DFT-r2SCAN run on trigonal Cd4Hg2STe5 (space group P3m1, trigonal), under biaxial strain of +2% in the (0001) plane finished: lattice constant a = 4.662 Å, lattice constant c = 21.96 Å, ρ = 6.109 g cm⁻³, mean nearest-neighbour (NN) spacing = 2.780 Å, minimum first-shell distance around S = 2.542 Å, distance from S to its farthest first-shell neighbor = 2.752 Å
DFT-HSE06 run on cubic Rb2LiAlF6 (space group Fm-3m, cubic) finished: ρ = 3.928 g cm⁻³, mean nearest-neighbour (NN) spacing = 2.086 Å, lattice constant a = 8.139 Å, mean Al-site bond distance (CN = 6) = 1.836 Å
HSE12 run on cubic AuAg (space group Fd-3m, cubic) finished: theoretical band gap = 0.00 eV
DFT-r2SCAN run on triclinic PbBiVO5 (space group P-1, triclinic), uniaxial [001] strain of -1.5%, laterally clamped finished: lowest ω_opt(Γ) (< 0 if imaginary) = 46.57 cm⁻¹, mean high-frequency relative permittivity = 4.913, n_∞ (orientational average) = 2.217
DFT-r2SCAN run on hexagonal WZrMo2S8 (space group P-6m2, hexagonal) (remark: doubtful: it includes the strain energy of another functional's geometry) finished: E_form = -1.05 eV per atom
HSEsol run on hexagonal ZrNiCdAl (space group P-6m2, hexagonal), lattice parameters set to ZrNiAuAl values finished: theoretical band gap = 0.00 eV
DFT-HSE06 run on WCu2Ni (space group Pmmm) finished: Debye temperature Θ_D from the average sound velocity = 281.2 K
vdW-DF-C09 run on AgGaGeSe4 (space group I-4) finished: electron band mass = 0.12 m0
r2SCAN+D3(BJ) run on orthorhombic Cs2AuBi (space group Cmcm, orthorhombic) (remark: doubtful) finished: low-frequency dielectric constant = 11.7
DFT-HSE06 run on tetragonal TiAu4 (space group I4/mmm, tetragonal) (remark: doubtful: it relaxed to a cell whose proportions differ from the given one's by over 8%) finished: theoretical band gap = 0.00 eV
DFT (LDA) run on monoclinic HfPtSSe3 (space group Pm, monoclinic) (remark: doubtful: it includes the strain energy of another functional's geometry) finished: E_form = -0.85 eV per atom
r2SCAN+D3(BJ)-ATM run on KAuSe2O8 (space group P-1) (remark: doubtful: the cell's symmetry or starting geometry may have kept it from a lower structure) finished: mean high-frequency relative permittivity = 2.937
DFT-PBEsol run on tetragonal WPt4Al3 (space group P4/mmm, tetragonal) finished: DOS within ~0.2 eV of E_F = 0.545 states/eV per atom, arithmetic mean of the Voigt and Reuss shear moduli = 72.50 GPa, modulus of elasticity (Hill average) = 196.9 GPa, single-crystal elastic constant C11 = 343.1 GPa, single-crystal elastic constant C13 = 208.3 GPa, single-crystal elastic constant C33 = 290.2 GPa
revTPSS run on trigonal SrYPt2Zn2 (space group P-3m1, trigonal) finished: theoretical band gap = 0.00 eV
DFT (LDA) run on 1T-SnS2, uniaxially strained by -2% along [1-100] finished: theoretical band gap = 1.14 eV [measured: unstrained SnS2 (P-3m1): band gap 2.34 eV (indirect absorption edge at 5-300 K)]
r2SCAN+D3(BJ)-ATM run on orthorhombic Al4CO4 (space group Cmc2_1, orthorhombic), uniaxially strained by -2% along [010] finished: strain energy E_s = 2.029 meV atom⁻¹, uniaxial stress σ (positive in tension) = -2.625 GPa
DFT-PBEsol run on monoclinic ordered InP0.4As0.6 (space group Cm, monoclinic) finished: cell volume per atom = 27.0 A^3/atom
OFR2 run on tetragonal Pd2Ni (space group I4/mmm, tetragonal) finished: DOS within ~0.2 eV of E_F = 1.153 states/eV per atom, mean Fermi velocity ⟨v_F⟩ = 3.378 10⁵ m/s, spin polarization near E_F = -70.54 %, maximum local spin moment = 0.927 μB
optB88-vdW run on VIr2Rh (space group P4/mmm), +2% biaxial strain in the (110) plane, other dimensions held finished: lowest ω_opt(Γ) (< 0 if imaginary) = 41.45 cm⁻¹
AM05 run on trigonal BaCdCu2P2 (space group P-3m1, trigonal) finished: theoretical band gap = 0.00 eV
mBEEF run on monoclinic Cs2ScInTe4 (space group C2, monoclinic) finished: E_form = -1.14 eV per atom
PBE0+SOC run on orthorhombic ZnHfO3 (space group Amm2, orthorhombic) finished: theoretical band gap = 4.78 eV
DFT-HSE06 run on hexagonal BaSi2 (space group P6/mmm, hexagonal), -3% equibiaxial strain in (11-20), other strain components zero (remark: doubtful) finished: strain energy E_s = 18.50 meV atom⁻¹
HSEsol run on rhombohedral As4Te3 (space group R-3m, rhombohedral) finished: DOS within ~0.2 eV of E_F = 0.078 states/eV per atom
HSE06+D3(BJ) run on trigonal ZrPt2S3Se3 (space group P3m1, trigonal) finished: cell volume per atom = 19.4 A^3/atom
DFT-PBEsol run on trigonal V6CN2 (space group P312, trigonal) finished: cell volume per atom = 10.3 A^3/atom
DFT-HSE06 run on tetragonal ordered Ba0.8Ca0.2Te (space group I4/mmm, tetragonal) finished: cell volume per atom = 41.7 A^3/atom
r2SCAN+D4 run on CsSrBiBr6 (space group P312), +1.6% biaxial strain in the (11-20) plane finished: theoretical band gap = 4.06 eV
DFT-PBEsol run on Ti2W (space group P-3m1) finished: E_form = -0.02 eV per atom
PBE0 run on trigonal SrBi2O6 (space group P-31m, trigonal), under an applied pressure of 3 GPa finished: theoretical band gap = 3.56 eV [measured: SrBi2O6 (P-31m) at ambient pressure: optical gap 2.0 eV (diffuse reflectance)]
DFT-r2SCAN run on bcc K, under biaxial strain of +2% in the (001) plane finished: intrinsic resistivity at 300 K = 3.9 micro-ohm cm [measured: unstrained K (Im-3m): resistivity 7 μΩ cm (273 K)]
r2SCAN-L run on monoclinic CdSbP (space group C2, monoclinic) finished: theoretical band gap = 0.49 eV